zinc-blende Si0.5Ge0.5 (F-43m, #216) | HSEsol | calculated band gap 1.05 eV [experimental value: Si0.5Ge0.5 (alloy, amorphous): optical gap = 1.45 eV (film, hydrogenated a-Si,Ge:H, about 50 at.% Ge, glow discharge, Tauc plot)]
SnGeSiN4 (Pm, #6), uniaxially strained by +0.5% along [100] | HSE06@PBE | calculated band gap 3.00 eV
SiPbN2F2 (Cmmm, #65), pressurized to 7.5 GPa | r2SCAN meta-GGA | calculated band gap 0.00 eV
Al2Cu2SbPCl2 (C2, #5), (100)-plane biaxial strain: -1.6% | HSE06 hybrid DFT | calculated band gap 1.89 eV
FeCo2Ni (P4/mmm) | vdW-DF-C09 | calculated band gap 0.00 eV
GaAl2Sb3 (Imm2) | HSE06@PBE | calculated band gap 1.26 eV
elemental selenium (P3_121, #152), (0001)-plane biaxial strain: -3% | GGA-PBEsol (remark: doubtful: the gap is so narrow that the bands may be crossed or inverted) | calculated band gap 0.08 eV [experimental value: unstrained Se (P3121): band gap = 1.85 eV]
iridium ditelluride (C2/m, #12), (001)-plane biaxial strain: +1% | r2SCAN meta-GGA | calculated band gap 0.00 eV [experimental value: unstrained IrTe2 (C2/m): band gap = 0 eV (a metal, no gap)]
CdZn2Se3 (P3m1), P3m1 order with 33% unlike pairs | HSE06@PBE | calculated band gap 1.67 eV
w-boron nitride (P6_3mc, #186), +1.5% biaxial strain in (10-10), no Poisson relaxation | HSE06+D3(BJ) | calculated band gap 6.51 eV [experimental value: unstrained BN (hexagonal, P63/mmc): band gap = 5.9 eV]
FeNi3 (Pmmm) | DFT-LDA | calculated band gap 0.00 eV
TiAl2 (Cmmm), +2% uniaxial strain along [010], other dimensions held | r2SCAN meta-GGA | calculated band gap 0.00 eV